Ti₃Hf [Amm2, no. 38], using the Ti₃Nb cell parameters by WC → average DOS within approximately ±0.2 eV of the Fermi level 1.245 states/eV per atom, mean carrier speed at the Fermi energy 2.481 10⁵ m/s
AlSc₂In [Cmcm, no. 63] by WC → average DOS within approximately ±0.2 eV of the Fermi level 0.583 states/eV per atom
Ca₂Ag₃Ga [Cm, no. 8] by BEEF-vdW → average DOS within approximately ±0.2 eV of the Fermi level 0.584 states/eV per atom
Pt₃GeSi₂ [Cm, no. 8] by r²SCAN+rVV10 → average DOS within approximately ±0.2 eV of the Fermi level 0.359 states/eV per atom
Ag₇Pt [Fm-3m, no. 225], using the Rh₇Pt cell parameters by HSE06 → average DOS within approximately ±0.2 eV of the Fermi level 0.168 states/eV per atom
Zr₂W [C2/m, no. 12] by r²SCAN → average DOS within approximately ±0.2 eV of the Fermi level 1.217 states/eV per atom
ZrPdAl [P6₃/mmc, no. 194] by PBEsol → average DOS within approximately ±0.2 eV of the Fermi level 0.472 states/eV per atom, free-carrier plasma energy averaged over all directions 4.482 eV, unscreened plasma energy in the basal plane 3.907 eV, Drude plasma energy ħω_p along the c axis 5.452 eV, ρ × λ (directional average) 13.92 10⁻¹⁶ Ω m², basal-plane ρλ 17.67 10⁻¹⁶ Ω m²
NbWSSe₃ [P3m1, no. 156] by SOGGA → average DOS within approximately ±0.2 eV of the Fermi level 0.508 states/eV per atom
CoCuSn4 [P4/mmm] by r²SCAN → average DOS within approximately ±0.2 eV of the Fermi level 0.395 states/eV per atom
Tm2In [P63/mmc], at 4 GPa by r²SCAN → average DOS within approximately ±0.2 eV of the Fermi level 2.552 states/eV per atom, electron spin polarization in an energy window around EF -91.52 %, largest atomic spin magnetic moment 1.572 μ_B
Pt₂SSe₃ [Cm, no. 8], at a pressure of 4 GPa by rVV10 → average DOS within approximately ±0.2 eV of the Fermi level 0.221 states/eV per atom
Nb8Ag [I4/mmm], -0.5% biaxial strain in the (001) plane by PBEsol → average DOS within approximately ±0.2 eV of the Fermi level 0.948 states/eV per atom, strain-induced change in total energy 0.657 meV per atom, direction-averaged in-plane stress σip (positive for tension) -1.288 GPa
MgZrCuAg [F-43m], on the lattice of MgZrAuAg by HSE06 → average DOS within approximately ±0.2 eV of the Fermi level 0.416 states/eV per atom, mean carrier speed at the Fermi energy 5.198 10⁵ m/s
Y₄FeRuNi₂ [I4/mmm, no. 139] by MS-B86bl → average DOS within approximately ±0.2 eV of the Fermi level 0.406 states/eV per atom
RbLiZnF₆ [P312, no. 149], uniaxial strain ε = -0.75% along [0001] by r²SCAN (remark: doubtful: the average over energy may be far from the value at the Fermi level itself, and can even change the other way) → average DOS within approximately ±0.2 eV of the Fermi level 1.140 states/eV per atom
Ti₂SSeTe₂ [P3m1, no. 156], (0001) plane strained biaxially by -1.2% by r²SCAN+rVV10 → average DOS within approximately ±0.2 eV of the Fermi level 0.403 states/eV per atom, strain-induced change in total energy 2.533 meV per atom, direction-averaged in-plane stress σip (positive for tension) -1.464 GPa
L12 Fe3Pt [Pm-3m] by r²SCAN → average DOS within approximately ±0.2 eV of the Fermi level 0.943 states/eV per atom, mean carrier speed at the Fermi energy 3.086 10⁵ m/s, electron spin polarization in an energy window around EF -79.49 %, largest atomic spin magnetic moment 3.089 μ_B [experiment: ordered moment = 2.7 μB (for Fe)]
AlTiTa [P4/nmm, no. 129], using the MgTiTa cell parameters by SG4 → average DOS within approximately ±0.2 eV of the Fermi level 1.127 states/eV per atom
InB₃Sb₄ [Cm, no. 8] by OFR2 → average DOS within approximately ±0.2 eV of the Fermi level 0.091 states/eV per atom
MgYAg2Si2 [P-3m1] by r²SCAN → average DOS within approximately ±0.2 eV of the Fermi level 0.311 states/eV per atom, free-carrier plasma energy averaged over all directions 5.118 eV, unscreened plasma energy in the basal plane 4.781 eV, Drude plasma energy ħω_p along the c axis 5.732 eV, ρ × λ (directional average) 15.51 10⁻¹⁶ Ω m², basal-plane ρλ 17.80 10⁻¹⁶ Ω m²
PtCuAsS₂ [Cmc2₁, no. 36] by r²SCAN → average DOS within approximately ±0.2 eV of the Fermi level 0.067 states/eV per atom
Ru₇Rh [P-6m2, no. 187] by PBEsol → average DOS within approximately ±0.2 eV of the Fermi level 0.807 states/eV per atom
TaAu [Pmma] by vdW-DF3-opt1 → average DOS within approximately ±0.2 eV of the Fermi level 0.732 states/eV per atom, mean carrier speed at the Fermi energy 4.756 10⁵ m/s
PdSn [P6₃/mmc, no. 194] by SCAN → average DOS within approximately ±0.2 eV of the Fermi level 0.445 states/eV per atom, mean carrier speed at the Fermi energy 8.481 10⁵ m/s